HISS gives a (010)-oriented gadolinium pyrosilicate surface [P2₁/c, monoclinic] (5.5 Å film) an ionization potential of 7.57 eV.

HSE06+D3 gives Mo2SSe3 [Pmc21] a volume per atom of 19.5 A^3/atom.

DFT (r2SCAN) gives cadmium-site zinc (site 1 of 2) in CdHg₂Te₃ [Pm, monoclinic] (1 in 4) a cell parameter a of 7.994 Å, a b lattice parameter of 4.621 Å, a c of 11.31 Å, a ⟨d⟩ from the doped site to its 4 NNs of 2.688 Å and a ΔV/V (per-atom volumes) of -1.774 %.

HISS predicts that a (110)-oriented Y₂CuO₄ surface [Cmce, orthorhombic] (9.8 Å film) has a theoretical direct gap Eg,dir of 1.180 eV.

hybrid DFT (HSE06) gives calcium tungstate [C2/c, monoclinic] a theoretical widest band gap in the vicinity of the Fermi level of 5.710 eV and a theoretical electronic gap between occupied and empty levels of 5.710 eV.

DFT-PBEsol predicts that a (10-11)-oriented Sc₂Hf₃N₄ surface [P-3m1, trigonal] (8.1 Å film) has an average DOS within approximately ±0.2 eV of the Fermi level of 0.415 states/eV per atom.

hybrid DFT (HSE06) gives gallium-site silicon (site 3 of 4) in Ga₄Al₃AsSb₆ [Cm, monoclinic] (1 in 12) a theoretical widest band gap in the vicinity of the Fermi level of 0.289 eV and a theoretical electronic gap between occupied and empty levels of 0.000 eV.

DFT (r2SCAN) predicts that ZrTi5Ga2C2 [Amm2] has a volume per atom of 14.7 A^3/atom.

BEEF-vdW gives rhodium-site ruthenium in Mg₅RhAg [P4/mmm, tetragonal] (1 in 4) a ΔE_sub of 1.32 eV.

DFT-PBEsol predicts that a (100)-oriented Ba₂IrO₄ surface [I4/mmm, tetragonal] (8.0 Å film) has a vacuum work function of 3.28 eV.

Experiment gives YS (Fm-3m) a volume of 20.65 Å³/atom (diffraction). PET-OMat-S (machine-learned potential) gives rock-salt YS [Fm-3m] a volume per atom of 21.1 A^3/atom.

SCAN gives a neutral rhodium self-interstitial in SrRhCoO₆ [P312, trigonal] (27-atom cell) a total spin magnetic moment of the cell of 3.015 Bohr magnetons and a maximum local spin moment of 0.337 Bohr magnetons.